| formula | symmetry | case | functional | remark | result | experiment |
|---|---|---|---|---|---|---|
| HfSSe | - | 2D form | HSE06@PBE | - | calculated band gap 1.6 eV | - |
| SnBa3O4 | - | 2D form, +1% uniaxial strain along the shortest lattice vector | HSE06@PBE | - | calculated smallest direct gap 1.569 eV | - |
| ordered Sn0.5Ge0.5O2 | Pmn21 | -2% [100] uniaxial strain | GGA-PBEsol | - | hole mass (harmonic mean over directions) 1.421 m_e; energy relative to the unstrained cell 4.626 meV/atom; uniaxial stress, positive in tension -6.739 GPa | - |
| MgCaS2 | P4/mmm | - | revTPSS | - | hole mass (harmonic mean over directions) 0.467 m_e | - |
| Ni6FeMn | P4/mmm | (110) biaxial strain, ε_∥ = +2.4%, ε_⊥ = 0 | GGA-PBEsol | - | density of states within about 0.2 eV of the Fermi level 0.757 states/eV per atom; spin polarisation near the Fermi level -43.59 %; largest spin moment on one atom 3.478 μB | - |
| cubic aluminum antimonide | - | - | BLYP | doubtful | static permittivity 14 | static permittivity = 12.04 |
| SnCd2Se2Te | P3m1 | P = 3 GPa | GGA-PBE | - | lattice constant a 4.158 Å; lattice constant c 10.12 Å; density 6.898 g/cm³; mean distance to the nearest neighbour 2.892 Å; shortest distance from Sn to its first shell of neighbours 2.962 Å; longest distance from Sn to its first shell of neighbours 3.073 Å | - |
| InAuSb2 | P3m1 | - | MACE-MPA-0 (machine-learned potential) | - | shear modulus (Hill average) 9.84 GPa; Young's modulus (Hill average) 27.52 GPa; elastic constant C11 68.62 GPa; elastic constant C12 38.91 GPa; elastic constant C13 32.27 GPa; elastic constant C33 62.61 GPa | - |
| TiSnO4 | R-3m | - | BLYP | doubtful: it includes the strain energy of another functional's geometry | energy of formation -2.0 eV/atom | - |
| In2ScYN4 | Pmm2 | +0.8% [100] uniaxial strain | GGA-PBE | - | volume 13 Å³/atom | - |
| NiLa2Si3 | P-6m2 | - | GGA-PBEsol | - | volume 20 Å³/atom | - |
| NiRuGe4 | R-3m | +3% (11-20) biaxial strain | GGA-PBE | - | density of states within about 0.2 eV of the Fermi level 0.496 states/eV per atom; energy relative to the unstrained cell 9.831 meV/atom; mean in-plane stress, positive in tension 2.906 GPa | - |
| ordered Sn0.5Ge0.5 | R-3m | - | DFT-LDA | doubtful: the k-mesh, or the interpolation on it, may be too coarse | density of states within about 0.2 eV of the Fermi level 0.047 states/eV per atom | - |
| W2MoNbS4Se4 | P-6m2 | - | GFN1-xTB (tight binding) | - | elastic constant C33 99.56 GPa; elastic constant C44 6.72 GPa | - |
| GeZrO3 | Amm2 | constrained to the GeSnO3 lattice | GGA-PBEsol | - | hole mass (harmonic mean over directions) 0.743 m_e | - |
| MgPbSeTe | R3m | - | MACE-MPA-0 (machine-learned potential) | - | shear modulus (Hill average) 21.26 GPa; Young's modulus (Hill average) 54.60 GPa; elastic constant C11 69.12 GPa; elastic constant C12 29.22 GPa; elastic constant C13 29.98 GPa; elastic constant C33 62.96 GPa | - |
| Cu2CeGe2 | I4/mmm | (001) biaxial strain, ε_∥ = +2.25%, ε_⊥ = 0 | GGA-PBE | - | largest spin moment on one atom 0.657 μB; energy relative to the unstrained cell 11.73 meV/atom; mean in-plane stress, positive in tension 4.314 GPa | unstrained Cu2CeGe2 (ThCr2Si2 type, I4/mmm): ordered moment = 0.74 μB (for Ce, incommensurate modulated order, neutron powder diffraction) |
| HfGeSi2O8 | P1 | - | r²SCAN | - | energy of formation -2.8 eV/atom | - |
| InCuTb | P-62m | - | r²SCAN | doubtful: the run may have ended in a false, metastable or unconverged electronic or spin state | net moment 2.1 μB/atom | - |
| Hf4CN3 | Cmmm | +1.5% [100] uniaxial strain | GGA-PBEsol | - | density of states within about 0.2 eV of the Fermi level 0.247 states/eV per atom; energy relative to the unstrained cell 3.479 meV/atom; uniaxial stress, positive in tension 6.409 GPa | - |
| zircon-type ZrSiO4 | - | +1% (100) biaxial strain | r²SCAN | - | lattice constant c 6.056 Å; density 4.561 g/cm³; mean distance to the nearest neighbour 1.714 Å; shortest distance from O to its first shell of neighbours 1.631 Å; longest distance from O to its first shell of neighbours 1.632 Å; strain normal to the (100) plane -0.519 % | unstrained ZrSiO4 (zircon, I41/amd): a = 6.606, c = 5.982 Å (single crystal, 296 K, single-crystal X-ray diffraction), density = 4.7 g/cm³ (mineral) |
| InScYN3 | P3m1 | - | GGA-PBE | - | calculated band gap 1.2 eV | - |
| In2Ba6NF | Fm-3m | uniaxial ε_[001] = -3.6%, ε_⊥ = 0 | AM05 | - | calculated band gap 0.0 eV | - |
| B2 nickel monoaluminide | - | +2% [111] uniaxial strain | PET-OMAD-S (machine-learned potential) | - | volume 12 Å³/atom | unstrained NiAl (Pm-3m): volume = 11.96 Å³/atom (diffraction) |
| CoCrO3 | R3c | - | GGA-PBE | not the ground state | density 5.706 g/cm³; mean distance to the nearest neighbour 1.930 Å; lattice constant a 4.885 Å; lattice constant c 13.43 Å; mean distance from the Co site to its 6 nearest neighbours 1.957 Å | - |
| PdCoFe6 | Amm2 | - | EAM (force field) | - | lowest optical phonon at the zone centre (negative if imaginary) 101.1 cm⁻¹ | - |
| Ga5PAs3Sb | Cm | constrained to the In5PAs3Sb lattice | GGA-PBEsol | - | calculated band gap 0.0 eV | - |
| dipotassium tungstate (K2WO4) | C2/m | P = 9 GPa | MACE-MPA-0 (machine-learned potential) | - | volume 15 Å³/atom | K2WO4 (C2/m) at ambient pressure: volume = 18.36 Å³/atom (diffraction) |
| eta2-CuAl | - | -1.2% (100) biaxial strain | GGA-PBE | - | density of states within about 0.2 eV of the Fermi level 0.214 states/eV per atom; energy relative to the unstrained cell 3.226 meV/atom; mean in-plane stress, positive in tension -3.004 GPa | - |
| VTiNb2S8 | Cm | +2% (001) biaxial strain | HSE | - | calculated band gap 0.0 eV | - |
| B4AlSbAs4 | Cm | +4.5% shear strain between [010] and [001] | WC | - | hole mass (harmonic mean over directions) 0.243 m_e | - |
| Al2YLaO6 | Imm2 | - | GGA-PBE | - | shear modulus (Hill average) 101.0 GPa; Young's modulus (Hill average) 255.9 GPa; Poisson's ratio (Hill average) 0.266; longitudinal speed of sound in a polycrystal 7.395 km/s; transverse speed of sound in a polycrystal 4.174 km/s | - |